formula; symmetry; case; functional; remark; result; expt.
Heusler Ni2MnSb; Fm-3m; -; GGA-PBEsol; -; net magnetization 1.0 Bohr magnetons per atom; saturation moment per atom = 0.8175 μB (low-temperature magnetization)
monoclinic MgZnO2; Cm; -; GGA-PBE; -; V/N 12 Å³/atom; -
rhombohedral BiAlO3; R3m; under biaxial strain of +1.5% in the (0001) plane, other dimensions fixed; GGA-PBEsol; -; "hole effective mass m_h* harmonically averaged over directions 1.367 m₀; energy difference ΔE with respect to the unstrained lattice 5.319 meV/atom; mean in-plane normal stress in the tension-positive convention 5.419 GPa"; -
monoclinic CdMg2CoO4; Pm; -; GGA-PBEsol; -; "volumetric mass density 4.615 g cm⁻³; average nearest-neighbor distance 1.982 Å; lattice parameter a 5.305 Å; lattice parameter b 3.316 Å; cell length c 5.810 Å; lattice angle β of the conventional cell 90.75 degrees"; -
fcc calcium; -; ε_[001] = -2%, uniaxial; SevenNet-0 (machine-learned potential); -; V/N 42 Å³/atom; unstrained Ca (Fm-3m): volume = 43.34 Å³/atom (diffraction)
tetragonal Ba2HfPbO6; P4/mmm; ε_[100] = +3%, uniaxial; GGA-PBE; -; "cell length c 8.473 Å; volumetric mass density 7.934 g cm⁻³; average nearest-neighbor distance 2.291 Å; distance from hafnium to the closest atom in its first coordination shell 2.058 Å; longest Hf–neighbour distance in the first coordination sphere 2.200 Å; ⟨ε_⊥⟩ -0.625 %"; -
rock-salt tin selenide; -; under biaxial strain of +2.4% in the (110) plane, other dimensions fixed; GGA-PBE; -; "average nearest-neighbor distance 3.065 Å; distance from tin to the closest atom in its first coordination shell 3.065 Å; longest Sn–neighbour distance in the first coordination sphere 3.101 Å"; -
tetragonal Hf2ZrCN2; I4/mmm; biaxially strained by -0.8% in the (001) plane; WC; -; electronic DOS in a window of about ±0.2 eV centered on the Fermi energy 0.246 states/eV per atom; -
cubic Ag2HgGe; F-43m; -; PBE+D3(BJ); without LO-TO splitting; highest optical phonon frequency at Γ 115 cm^-1; -
tetragonal Sr2HfNbO6; P4/mmm; at the lattice parameters of Sr2TiNbO6; GGA-PBEsol; -; "average nearest-neighbor distance 2.132 Å; Hf-site bond length averaged over the 6 nearest neighbours 1.991 Å"; -
hexagonal LiHg; P-6m2; -; PBE+D3(BJ); -; V/N 19 Å³/atom; LiHg (Pm-3m): volume = 17.76 Å³/atom (diffraction)
tetragonal CdF2 (cadmium fluoride); P42/mnm; -; PBE+D4; -; V/N 16 Å³/atom; CdF2 (Fm-3m): volume = 13.03 Å³/atom (diffraction)
cubic VO2 (vanadium dioxide); Fm-3m; -; GGA-PBE; -; heat of formation -2.0 eV per atom; V2O4 (P21/c): formation enthalpy = -1427.2 kJ/mol (single crystal, 298.15 K, combustion calorimetry)
1T-platinum diselenide; P-3m1; -; DFT-LDA; -; lowest optical phonon frequency at Γ (imaginary shown as negative) 160.1 cm^-1; -
trigonal LuYO3; P3m1; ε_[11-20] = -0.5%, uniaxial; PET-OMat-S (machine-learned potential); -; V/N 13 Å³/atom; -
hexagonal La5Sb3; P63/mcm; -; PBE+D3(BJ); doubtful; electronic DOS in a window of about ±0.4 eV centered on the Fermi energy 0.927 states/eV per atom; -
rhombohedral Ti3HfCP3; R3m; ε_[0001] = -4.5%, uniaxial; revPBE; -; V/N 15 Å³/atom; -
B3 zinc oxide; -; ε_[111] = +0.8%, uniaxial; GW (G0W0 from PBE); -; calculated band-gap energy 1.6 eV; unstrained ZnO (zinc blende, F-43m): band gap = 3.27 eV
FeSe; -; sheet, +2% biaxial strain in its plane; PET-OMAD-S (machine-learned potential); without LO-TO splitting; highest optical phonon frequency at Γ 323 cm^-1; -
rhombohedral In2GaAlO6; R3; -; HSE06@PBE; -; calculated band-gap energy 3.4 eV; -
Hf2SnS3Se3; -; sheet, both in-plane lattice constants changed by +3%; GLLB-SC; -; hole effective mass m_h* harmonically averaged over directions 0.312 m₀; -
anti-K2NiF4-type Ca4As2O; -; ε_[001] = +2%, uniaxial; GGA-PBEsol; -; ⟨ε_⊥⟩ -0.359 %; -
tetragonal CrFeZnTl; P4mm; -; PBE+rVV10L; not the ground state; heat of formation 0.5 eV per atom; -
trigonal Zn2STe; P3m1; -; PET-MAD-S 1.6 (machine-learned potential); -; lowest optical phonon frequency at Γ (imaginary shown as negative) 57.42 cm^-1; -
TaSnSe4; -; sheet; PW91; -; electronic DOS in a window of about ±0.2 eV centered on the Fermi energy 0.413 states/eV per atom; -
wolframite-type ScTaO4; P2/c; -; HSE06 hybrid DFT; -; calculated band-gap energy 5.8 eV; -
Ge2SSe; Pmn21; +0.8% biaxial strain in the (010) plane; PBE0@PBE; -; calculated band-gap energy 2.2 eV; unstrained Ge2SSe (alloy, Pnma): band gap = 1.28 eV (optical absorption)
monoclinic Hf2ZrTiN4; P2/m; biaxially strained by -1% in the (001) plane; GGA-PBE; -; V/N 11 Å³/atom; -
Au3VSe3S; R3m; -; RPBE; doubtful: it includes the strain energy of another functional's geometry; heat of formation -0.3 eV per atom; -
ZnCd3S4; P-43m; P-42m order; GGA-PBEsol; -; calculated band-gap energy 1.1 eV; -
beta-tin Si; I41/amd; +4.5% uniaxial strain along [110]; GGA-PBEsol; -; "electronic DOS in a window of about ±0.2 eV centered on the Fermi energy 0.365 states/eV per atom; average v_F 12.93 10⁵ m/s; energy difference ΔE with respect to the unstrained lattice 13.14 meV/atom; uniaxial stress σ (positive in tension) 5.952 GPa"; -
tetragonal perovskite PbVO3; -; biaxially strained by +2.25% in the (001) plane; GGA-PBEsol; -; V/N 13 Å³/atom; unstrained PbVO3 (P4mm): volume = 13.49 Å³/atom (293 K, diffraction)